| compound | symmetry | case | measured | theory | remark | result |
|---|---|---|---|---|---|---|
| MnPtNi4 | #10 | - | - | r2SCAN | - | lattice parameter a 3.643 Å; unit-cell parameter b 3.661 Å; unit cell dimension c 5.660 Å; ρ 11.26 g/cm³; avg. NN distance rNN 2.492 Å; average nearest-neighbor distance around Mn (CN = 12) 2.599 Å |
| Pt2CuAl | #139 | - | - | PET-OMAD-S (machine-learned potential) | - | elastic-constant Debye temperature TD 322.0 K |
| BaGaBi | #156 | - | - | HSE12s | - | calculated band gap 0.40 eV |
| ZrTi3N4O2 | Amm2 | - | - | HSE06 | - | calculated band gap 1.83 eV |
| ScGaAu2O6 | #10 | - | - | r2SCAN | - | relative permittivity εr (electronic contribution, averaged over directions) 6.141; orientationally averaged refractive index in the long-wavelength limit 2.478 |
| SrMg2PtSn | Fmm2 | - | - | r2SCAN | - | cell volume per atom 24.7 A^3/atom |
| LaTlSe2 | #194 | - | - | SCAN | - | cell volume per atom 32.2 A^3/atom |
| PtNi2Cu3 | #187 | - | - | LDA | - | DOS near EF (about ±0.2 eV) 0.739 states/eV per atom |
| AgAlS2 | P3m1 | +1.5% biaxial strain in the (11-20) plane | unstrained AgAlS2 (I-42d): band gap = 3.19 eV (single crystal, 300 K, thermoreflectance) | LDA | - | calculated band gap 1.61 eV |
| RbKNaTaSe4 | I-4 | - | - | AM05 | doubtful: the cell and its end members may not have kept one structure | ΔE_mix vs. I-42m RbNa2TaSe4 and I-42m RbK2TaSe4 -2.426 meV/atom |
| vanadium monoxide | #129 | +2.25% shear strain between [100] and [001] | - | LDA | without LO-TO splitting | maximum zone-center phonon frequency (no LO-TO splitting) 487 cm-1 |
| Hf2WPd | #123 | - | - | BEEF-vdW | - | c13 119.2 GPa; c33 212.5 GPa; c44 68.43 GPa; ν_VRH 0.330; longitudinal sound velocity vl (polycrystalline) 4.066 km s⁻¹; polycrystalline transverse sound velocity 2.050 km s⁻¹ |